Simulation summary

formula  symmetry  system  theory  remark  result  expt.
CuScSe2  C2/m, No. 12  -  r²SCAN  -  calculated bandgap energy 0.9 eV  -
CoLaP  I4_1md, No. 109  -  HSE  -  lowest ω_opt(Γ) (< 0 if imaginary) 80.07 cm⁻¹  -
Au2InSn7  P1  -  GGA-PBEsol  -  mean density of states in a window of roughly ±0.4 eV centred on E_F 0.404 states/eV per atom; polycrystalline shear modulus in the Voigt-Reuss-Hill approximation 17.88 GPa; VRH Young's modulus 48.92 GPa; maximum phonon frequency at Γ (simulation cell) 141.0 cm⁻¹; ν_VRH 0.368; v_L (polycrystal) 3.085 km s⁻¹  -
Ni5Ti  Cmmm, No. 65  -1% uniaxial deformation along [001]  r²SCAN  -  lattice parameter along the a axis 3.543 Å; cell parameter along the b axis 10.61 Å; c 3.527 Å; ρ_calc 8.554 g/cm^3; average nearest-neighbor distance ⟨d_NN⟩ 2.471 Å; shortest Ni nearest-neighbour distance 2.448 Å  -
Cu6ZnGa  P-6m2  -  GGA-PBEsol  -  ΔH_f -0.1 eV atom⁻¹  -
Rb2Ga2SiGe  Amm2  -  r2SCANh  -  average volume per atom 29 Å³/atom  -
CsHO  Cmc21  -1.5% biaxial strain in the (001) plane  r²SCAN  without LO-TO splitting  maximum zone-center phonon frequency (no LO-TO splitting) 3617 cm⁻¹  -
AlHfC2  P4/mmm, No. 123  uniaxial [001] strain of +2.4%, laterally clamped  HSE  -  lowest ω_opt(Γ) (< 0 if imaginary) 182.3 cm⁻¹  -
Bi2CaS4  Cmcm, No. 63  -  HSE  -  ΔH_f -0.9 eV atom⁻¹  -
ZrO2  P4_2/nmc, No. 137  sheared by +3% between the [100] and [001] axes  DD-RSH-CAM+SOC  -  calculated bandgap energy 6.8 eV  unstrained ZrO2 (tetragonal, P42/nmc): band gap = 5.8 eV
Pb5Si7  P3m1, No. 156  -  r²SCAN  -  mean density of states in a window of roughly ±0.4 eV centred on E_F 0.248 states/eV per atom  -
Cs2FrI3Br6  C2/m, No. 12  -  r2SCAN+D4  doubtful  direction-averaged hole mass m_h (harmonic mean) 1.477 m₀  -
WC-type MoN  P-6m2  -  r²SCAN  -  mean density of states in a window of roughly ±0.2 eV centred on E_F 0.535 states/eV per atom; mean Fermi velocity ⟨v_F⟩ 6.437 10⁵ m/s; polycrystalline shear modulus in the Voigt-Reuss-Hill approximation 180.8 GPa; VRH Young's modulus 466.4 GPa; c11 637.5 GPa; c12 182.8 GPa  MoN (P63mc): shear modulus = 190 GPa (ultrasonic sound velocities)
LuAs2O4Cl  P4/mmm, No. 123  -  r2SCAN+D3(BJ)-ATM  -  ΔH_f -1.9 eV atom⁻¹  -
BNbO4  I-4, No. 82  -  HSEsol  -  calculated E_g (direct) 6.508 eV; polycrystalline shear modulus in the Voigt-Reuss-Hill approximation 38.46 GPa; VRH Young's modulus 106.0 GPa; c11 203.0 GPa; c12 103.7 GPa; c13 127.2 GPa  -
CrMo2W  F-43m, No. 216  biaxial ε_∥ = -2.25%, (001) plane  GGA-PBEsol  -  average volume per atom 14 Å³/atom  -
CuPt2Si  C2/m  -  DFT-LDA  doubtful: it includes the strain energy of another functional's geometry  ΔH_f -0.5 eV atom⁻¹  -
BaCaSiBi  Pmmm, No. 47  -  r2SCAN+SOC  -  mean density of states in a window of roughly ±0.2 eV centred on E_F 0.494 states/eV per atom; mean Fermi velocity ⟨v_F⟩ 6.988 10⁵ m/s  -
Mo3V2Nb  C2/m, No. 12  -  GGA-PBEsol  -  lowest ω_opt(Γ) (< 0 if imaginary) 184.6 cm⁻¹  -
HfCu2P2  P-3m1, No. 164  P = 8 GPa  HSE  -  mean density of states in a window of roughly ±0.2 eV centred on E_F 0.078 states/eV per atom  -
SnTi2S5Se  P3m1, No. 156  -  r²SCAN  doubtful: the gap is so narrow that the bands may be crossed or inverted  calculated E_g (direct) 0.222 eV  -
TiCu2Pt2  I4/mmm  -  r2SCAN+rVV10  -  mean density of states in a window of roughly ±0.2 eV centred on E_F 0.592 states/eV per atom  -
GaNiTi  P-62m, No. 189  biaxial ε_∥ = +1%, (10-10) plane  HSE  -  average volume per atom 14 Å³/atom  unstrained GaNiTi (P-62m): volume = 14.08 Å³/atom (diffraction)
TlYSSe  P-6m2, No. 187  -2.4% uniaxial deformation along [0001]  r²SCAN  -  static ε_r 20  -
Bi2FeBa3O9  P-3m1, No. 164  sheared by +4.5% between the [11-20] and [1-100] axes  PET-OMat-S (machine-learned potential)  without LO-TO splitting  maximum zone-center phonon frequency (no LO-TO splitting) 607 cm⁻¹  -
BiYSr2O6  C2/m, No. 12  -  r2SCAN+D3(BJ)  -  electron effective mass m* 0.52 m₀  -
In4HgSb4S  R3m, No. 160  -  r²SCAN  -  calculated bandgap energy 0.0 eV  -
CaBa2SbBr2Cl  P4/mmm, No. 123  -  r2SCAN+SOC  -  electron effective mass m* 0.45 m₀  -
Hf2AuC  R3m  -  HSE12s  -  average volume per atom 16 Å³/atom  -
ScGaTe3  Cmc21  -  r2SCAN+rVV10  -  ΔH_f -0.9 eV atom⁻¹  -
HgPb2STe2  Imm2, No. 44  -  HISS  -  average volume per atom 31 Å³/atom  -
Mg2SiGeN4  Pc, No. 7  -  GGA-PBEsol  -  average volume per atom 11 Å³/atom  -